According to HSE06, AlN (F-43m, no. 216) (under +1.5% shear between [110] and [001]) (remark: doubtful) has a conduction-band effective mass of 0.36 m₀.
According to r²SCAN, InGaP2 (P3m1) (remark: without LO-TO splitting) has a highest phonon wavenumber at q = 0 (without LO–TO splitting) of 359 1/cm. As measured, InGaP2 (alloy, F-43m) has a highest zone-centre phonon of 372 cm⁻¹ (infrared transmission).
At the r²SCAN level, La2Cu2Mg (Immm, no. 71) shows an enthalpy of formation of -0.16 eV per atom.
According to SCAN, VRe (Imma, no. 74) (at the lattice parameters of VCr) has a DOS within ~0.2 eV of EF of 0.446 states/eV per atom and an average vF of 7.023 10⁵ m/s.
At the RPA@r2SCAN level, VPt4Si5 (P3m1) shows an enthalpy of formation of -0.41 eV per atom.
According to PBEsol, LaCoGe (P4/nmm) (on the lattice of LaCoSi) has a mean NN distance of 2.575 Å and a mean bond length between the Ge site and its 4 nearest neighbours of 2.362 Å.
At the PET-OMat-S (machine-learned potential) level, Sr3CoPtO6 (R-3c) shows a Hill shear modulus of 58.01 GPa, a Young's modulus (Voigt–Reuss–Hill average) of 147.9 GPa, a Poisson's ratio νH in the Hill approximation of 0.275, a longitudinal acoustic velocity (polycrystalline average) of 5.309 km/s, an aggregate shear-wave velocity VS of 2.958 km/s and a Debye temperature from elastic wave velocities of 407.3 K.
According to PBE0, C18H16Cl2N4O2Te2 (P-1, no. 2) has a calculated electronic band gap of 3.07 eV.
According to HSE06, SrCu2O4 (I41/a) (+1.2% shear strain between [110] and [001]) has a calculated Eg^dir of 2.249 eV.
According to r2SCAN+D3(BJ), C20H8S2 (P21/c, no. 14) (under an applied pressure of 4.5 GPa) has a ΔV/V0 of -15.95 %.
At the r²SCAN level, FeCo2B (Pnma, no. 62) (under biaxial strain of +1% in the (100) plane) shows a DOS within ~0.4 eV of EF of 0.664 states/eV per atom, a spin polarisation in the vicinity of the Fermi level of -58.80 % and a highest spin magnetic moment among all atomic sites of 2.751 μ_B.
At the PET-OMat-S (machine-learned potential) level, CuNi3S4 (P-43m, no. 215) shows an enthalpy of formation of -0.22 eV per atom.
According to TM, Ru3CoNiAl5 (P4mm, no. 99) (under an applied pressure of 12 GPa) has a DOS within ~0.2 eV of EF of 0.515 states/eV per atom.
At the HSE06 level, IrNi3Co6Al2 (P3m1) shows a calculated electronic band gap of 0.00 eV.
At the PET-OMat-S+D3(BJ) (machine-learned potential) level, ordered CdSe0.125Te0.875 (Pmm2, no. 25) (remark: without LO-TO splitting) shows a highest phonon wavenumber at q = 0 (without LO–TO splitting) of 172 1/cm.
At the PBEsol level, Sr3Sc2O6 (I4/mmm, no. 139) shows a static dielectric constant of 29.3.
According to PET-OMat-S (machine-learned potential), AgCu2PTe4 (Aem2, no. 39) has a Hill shear modulus of 13.89 GPa, a Young's modulus (Voigt–Reuss–Hill average) of 37.91 GPa, a maximum zone-centre vibrational frequency of the computational cell of 272.4 1/cm, an energy relative to the I-42m ordering of 52.26 meV per atom, a Poisson's ratio νH in the Hill approximation of 0.364 and a longitudinal acoustic velocity (polycrystalline average) of 3.338 km/s.
At the r²SCAN level, anatase-type SnO2 (I41/amd, no. 141) shows an energy relative to the Pbcn phase of 70.42 meV per atom.
At the OFR2 level, HfZrTi2N4 (R3m) shows a DOS within ~0.2 eV of EF of 0.349 states/eV per atom.
According to M06-SX, NaSeO2F (P21/m, no. 11) has a calculated Eg^dir of 6.323 eV.
According to HSE06, Ti3Pt2NiSi3 (Cm, no. 8) has an enthalpy of formation of -1.00 eV per atom.
At the rVV10 level, C48H20Cl4 (P-1, no. 2) shows an a-axis lattice constant of 3.946 Å, a cell length b of 14.03 Å, a lattice constant c of 14.69 Å, a ρ of 1.653 g/cc and a mean NN distance of 1.249 Å. Experiment gives it a = 4.074, b = 14.151, c = 14.771 Å (single crystal, 200 K, single-crystal X-ray diffraction, on the paper's own axes).
According to r²SCAN, PbMg2Se2Te (Immm, no. 71) (+2.25% strain applied along the [001] axis) has a conduction-band effective mass of 0.32 m₀.
According to PBEsol, Sc2FeAl4Ga2 (I4/mmm, no. 139) (at the lattice parameters of Sc2FeAl4Si2) has a compression modulus of 111 GPa.
At the LDA level, COS (R3m, no. 160) shows a calculated Eg^dir of 4.442 eV.
At the OFR2 level, Ir7Sn (Fm-3m) shows an average volume per atom of 14.7 Å³/atom.
According to r²SCAN, BaCo2Ga5 (Immm, no. 71) has a DOS within ~0.2 eV of EF of 0.520 states/eV per atom.
At the PBEsol level, BaVO3 (Pm-3m, no. 221) (+3% strain applied along the [111] axis) shows an a-axis lattice constant of 3.922 Å, a ρ of 6.508 g/cc, a mean NN distance of 2.117 Å, a minimum first-shell distance around Ba of 2.740 Å, a longest center-to-vertex distance in the Ba coordination polyhedron of 2.806 Å and an average transverse strain of -0.604 %. Experiment gives unstrained BaVO3 (Pm-3m) a = 3.943 Å (295 K, Rietveld analysis of diffraction data).
According to PBEsol, NaTbTe2 (R-3m, no. 166) has a highest spin magnetic moment among all atomic sites of 5.729 μ_B.
At the BLYP level, Zn2SiTe4 (I-42m, no. 121) (remark: doubtful: it includes the strain energy of another functional's geometry) shows an enthalpy of formation of -0.29 eV per atom.
According to PBEsol, NaInHfF6 (P312) (+3% biaxial strain in the (10-10) plane, other dimensions held) has a mh* (harmonic average over directions) of 1.594 m₀, a strain-induced change in total energy of 2.742 meV per atom and a ⟨σ∥⟩ (tension positive) of 1.247 GPa.
According to r²SCAN, Rb2NbCl6 (Fm-3m, no. 225) has an enthalpy of formation of -1.89 eV per atom. Experiment gives it a formation enthalpy of -1619 kJ/mol, or -1.864 eV/atom.